DFT results

When ordered Sn$_{0.5}$Si$_{0.5}$O$_2$ [F$\bar{4}$3m] is calculated with DFT (PBEsol), the static permittivity is 4.4.
We ran DFT (PBEsol) on vacancy-ordered double perovskite Cs2TeCl6 [Fm-3m] and found that its static permittivity is 7.4.
We ran DFT (PBEsol) on Li2RaSiSe4 [I-42m] and found that its static permittivity is 9.4.
When rock-salt LiBr [Fm-3m] is calculated with DFT (LDA), the static permittivity is 11.4. When it is measured, the static permittivity is 13.23 (293 K).
We ran DFT (PBEsol) on Be$_2$Cd$_3$S$_3$Te$_2$ [I$\bar{4}$m2] (remark: doubtful) and found that its static permittivity is 11.5.
When Zn$_2$MgO$_3$ [I$\bar{4}$m2] is calculated with DFT (PBEsol), the static permittivity is 8.3.
When 3C-SiC [F-43m] (+2% biaxial strain in the (111) plane) is calculated with AM05, the static permittivity is 10.6. Experiment gives unstrained SiC (3C, F-43m) a static permittivity of 9.6 (298 K).
We ran DFT (PBEsol) on C$_{13}$H$_{11}$Br$_2$N$_2$Sb [Cm] (at a pressure of 4 GPa) and found that its static permittivity is 6.1.
We ran DFT (PBEsol) on BiY$_3$O$_6$ [R$\bar{3}$] and found that its static permittivity is 19.3.
When YbTlS$_2$ [P6$_3$/mmc] is calculated with DFT (PBEsol), the static permittivity is 23.0.
When GaCuBr$_4$ [I$\bar{4}$] is calculated with DFT (PBEsol), the static permittivity is 5.7.
When C$_6$H$_4$F$_4$Br$_2$As$_2$ [P$\bar{1}$] is calculated with r2SCAN+D3(BJ)-ATM, the static permittivity is 3.3.
When RbMgSb [P4/nmm] is calculated with DFT (PBEsol) (remark: doubtful), the static permittivity is 12.5.
We ran DFT (PBEsol) on Mo$_2$ZnMgN$_4$ [P$\bar{3}$m1] and found that its static permittivity is 25.6.
We ran DFT (PBEsol) on AgF2H [R-3m] and found that its static permittivity is 7.2.
When ScKTe$_2$ [P6$_3$/mmc] is calculated with DFT (PBEsol) (remark: doubtful), the static permittivity is 16.7.